U2TaC3 (space group R-3m) / BEEF-vdW / largest atom-resolved magnetic moment 1.00 μ_B / magnetization 0.00 T / absolute spin polarisation at the Fermi level 0.0 % / energy change from FM to the most stable non-FM ordering -11 meV per magnetic atom
K2Na2Lu3FeO8 (space group C2/m) / r2SCAN+U / largest atom-resolved magnetic moment 4.04 μ_B / magnetization 0.00 T / energy change from FM to the most stable non-FM ordering -4 meV per magnetic atom
SrFe2As2 (space group I4/mmm) / r²SCAN / largest atom-resolved magnetic moment 2.86 μ_B / magnetization 0.00 T / absolute spin polarisation at the Fermi level 0.0 % / energy change from FM to the most stable non-FM ordering -225.9 meV per magnetic atom; vs expt.: ordered moment = 0.94 μB (for Fe)
Fe2O(PO4) (space group C2/c) / PBE0 / largest atom-resolved magnetic moment 3.97 μ_B / magnetization 0.00 T; vs expt.: Fe2O(PO4) (Pnma): ordered moment = 4.22 μB (for Fe, the larger of two iron sites, at 12.1 K)
Cu3FeSnS5 (space group Cm) / r²SCAN / largest atom-resolved magnetic moment 3.39 μ_B / magnetization 0.00 T / energy change from FM to the most stable non-FM ordering -195 meV per magnetic atom
CuScO3 (space group R-3) / r²SCAN / largest atom-resolved magnetic moment 1.02 μ_B / magnetization 0.00 T / energy change from FM to the most stable non-FM ordering -9 meV per magnetic atom
ZnMnI4 (space group P-42c) / r2SCAN+U+rVV10 (remark: the magnetic order is undecided) / largest atom-resolved magnetic moment 4.52 μ_B / magnetization 0.00 T / energy change from FM to the most stable non-FM ordering -0.5 meV per magnetic atom
Lu2NiCoO6 (space group P21/c) / r2SCAN+U / largest atom-resolved magnetic moment 1.57 μ_B / magnetization 0.34 T / energy change from FM to the most stable non-FM ordering 28 meV per magnetic atom
CeIrIn5 (space group P4/mmm) / r²SCAN / largest atom-resolved magnetic moment 0.95 μ_B / magnetization 0.00 T / absolute spin polarisation at the Fermi level 0.0 % / energy change from FM to the most stable non-FM ordering -10 meV per magnetic atom
Bi2CoFeO6 (space group P1) / r2SCAN+U / largest atom-resolved magnetic moment 3.88 μ_B / magnetization 0.19 T / energy change from FM to the most stable non-FM ordering -164 meV per magnetic atom
Sr3Ir2O9 (space group R-3m) / r2SCAN+rVV10 / largest atom-resolved magnetic moment 0.92 μ_B / magnetization 0.00 T / energy change from FM to the most stable non-FM ordering -162 meV per magnetic atom
CaMn2O4 (space group Cmcm) / r2SCAN+U+rVV10 / largest atom-resolved magnetic moment 3.30 μ_B / magnetization 0.00 T / energy change from FM to the most stable non-FM ordering -30 meV per magnetic atom; vs expt.: CaMn2O4 (orthorhombic, Pbcm): ordered moment = 3.6 μB (for Mn, 4.2 K)
CuNiO2 (space group C2) / r²SCAN / largest atom-resolved magnetic moment 1.54 μ_B / magnetization 0.00 T
K3MnO3 (space group P21/c) / r2SCAN+U / largest atom-resolved magnetic moment 3.11 μ_B / magnetization 0.00 T / energy change from FM to the most stable non-FM ordering -28.3 meV per magnetic atom
VReBr3Cl3 (space group P3) / r2SCAN+U / largest atom-resolved magnetic moment 2.44 μ_B / magnetization 0.00 T / energy change from FM to the most stable non-FM ordering -25 meV per magnetic atom
K2NiO3 (space group C2/c) / r²SCAN / largest atom-resolved magnetic moment 1.10 μ_B / magnetization 0.00 T / energy change from FM to the most stable non-FM ordering -27 meV per magnetic atom
URu3C (space group Pm-3m) / r2SCAN+rVV10 / largest atom-resolved magnetic moment 1.72 μ_B / magnetization 0.19 T / absolute spin polarisation at the Fermi level 40 % / energy change from FM to the most stable non-FM ordering 96.4 meV per magnetic atom
spinel MnIn2O4 / r2SCAN+U / largest atom-resolved magnetic moment 4.14 μ_B / magnetization 0.00 T / energy change from FM to the most stable non-FM ordering -11 meV per magnetic atom
KScCl3 (space group Pnma) / r²SCAN (remark: the magnetic order is undecided) / largest atom-resolved magnetic moment 0.67 μ_B / magnetization 0.09 T / absolute spin polarisation at the Fermi level 100 % / energy change from FM to the most stable non-FM ordering 0.0 meV per magnetic atom
FePt5As (space group P4/mmm) / r²SCAN / largest atom-resolved magnetic moment 3.69 μ_B / magnetization 0.00 T / absolute spin polarisation at the Fermi level 0.0 % / energy change from FM to the most stable non-FM ordering -38 meV per magnetic atom
Rb3Fe2S4 (space group P21/m) / r²SCAN / largest atom-resolved magnetic moment 3.40 μ_B / magnetization 0.00 T / energy change from FM to the most stable non-FM ordering -156 meV per magnetic atom
MnCuAs (space group Pnma) / r2SCAN+rVV10 / largest atom-resolved magnetic moment 4.00 μ_B / magnetization 0.00 T / energy change from FM to the most stable non-FM ordering -251 meV per magnetic atom; vs expt.: ordered moment = 4.3 μB (for Mn, give or take 0.2, at 6 K, by neutron diffraction, on a single crystal of Cu₀.₉₈Mn₀.₉₆As)
TcMnAs (space group Ama2) / r²SCAN / largest atom-resolved magnetic moment 3.86 μ_B / magnetization 1.01 T / absolute spin polarisation at the Fermi level 70 % / energy change from FM to the most stable non-FM ordering 26.5 meV per magnetic atom
Mn5Fe2Se8 (space group P-42m) / r²SCAN / largest atom-resolved magnetic moment 4.27 μ_B / magnetization 0.47 T
NpCm2Si2 (space group P4/mbm) / r²SCAN / largest atom-resolved magnetic moment 7.07 μ_B / magnetization 1.92 T / absolute spin polarisation at the Fermi level 65 % / energy change from FM to the most stable non-FM ordering 10 meV per magnetic atom
Y5Mg (space group R32) / r²SCAN / largest atom-resolved magnetic moment 0.51 μ_B / magnetization 0.22 T / absolute spin polarisation at the Fermi level 6 % / energy change from FM to the most stable non-FM ordering 35 meV per magnetic atom
MgMnF4 (space group P2/c) / r2SCAN+U+rVV10 (remark: the magnetic order is undecided) / largest atom-resolved magnetic moment 4.25 μ_B / magnetization 0.00 T / energy change from FM to the most stable non-FM ordering 0.0 meV per magnetic atom
MgV2Se4 (space group I41/amd) / r²SCAN / largest atom-resolved magnetic moment 1.87 μ_B / magnetization 0.30 T / energy change from FM to the most stable non-FM ordering 11 meV per magnetic atom
Ca5Ge3H (space group I4/mcm) / GGA-PBE / largest atom-resolved magnetic moment 0.06 μ_B / magnetization 0.03 T / absolute spin polarisation at the Fermi level 19 % / energy change from FM to the most stable non-FM ordering 2 meV per magnetic atom
MgMnSi2O6 (space group P21/c) / r2SCAN+U (remark: the magnetic order is undecided) / largest atom-resolved magnetic moment 4.17 μ_B / magnetization 0.00 T / energy change from FM to the most stable non-FM ordering -1 meV per magnetic atom
Rb7Fe2F11 (space group C2/m) / r2SCAN+U / largest atom-resolved magnetic moment 3.45 μ_B / magnetization 0.00 T / energy change from FM to the most stable non-FM ordering -41 meV per magnetic atom
WFe2 (space group P63/mmc) / r²SCAN / largest atom-resolved magnetic moment 2.67 μ_B / magnetization 1.56 T / absolute spin polarisation at the Fermi level 10 % / energy change from FM to the most stable non-FM ordering 42 meV per magnetic atom